Calculated properties

crystal  space group  case  method  result  lab value
zinc-blende SnC  -  -  MACE-MPA-0 (machine-learned potential)  formation energy 0.73 eV per atom  -
B2 MgTl  -  -  PBE  volume 25.0 Å³ per atom  volume = 23.88 Å³/atom (diffraction)
Au4In7Bi  Amm2  +2.4% biaxial strain in the (100) plane  RPBE  volume 27.1 Å³ per atom  -
ZnSiO3  Imm2  -1.2% axial strain in the [100] direction  PBEsol  hole mass (harmonic mean over directions) 0.978 m_e; energy relative to the unstrained cell 1.751 meV/atom; uniaxial stress, positive in tension -5.076 GPa  -
MoCrC2S2  P2/m  -  MACE-MPA-0 (machine-learned potential)  formation energy 0.50 eV per atom  -
ordered Sn0.25Ge0.75  P3m1  -  r2SCAN  volume 25.8 Å³ per atom  -
KI  -  two-dimensional structure  PW91  calculated smallest direct gap 4.012 eV  -
PbZrO2Se  P4/mmm  on the lattice of BaZrO2Se  MACE-MPA-0 (machine-learned potential)  elastic constant C44 20.37 GPa; Poisson's ratio (Hill average) 0.307; longitudinal speed of sound in a polycrystal 4.636 km/s; transverse speed of sound in a polycrystal 2.447 km/s; elastic Debye temperature 298.6 K  -
Ba2FeNbO6  P4/mmm  FM  PBEsol  volume 13.1 Å³ per atom  -
bcc Au  -  -  LDA  mean Fermi velocity 14.21 10⁵ m/s; elastic constant C11 183.2 GPa; elastic constant C12 193.9 GPa; elastic constant C44 76.17 GPa  -
Nowotny–Juza LiZnP  -  at the lattice parameters of LiZnAs  LDA  Poisson's ratio (Hill average) 0.134; longitudinal speed of sound in a polycrystal 5.549 km/s; transverse speed of sound in a polycrystal 3.607 km/s; elastic Debye temperature 464.0 K  -
MAX-phase Ti2AlN  -  (10-10) in-plane biaxial strain of +0.5%  LDA  density of states within about 0.2 eV of the Fermi level 0.462 states/eV per atom  -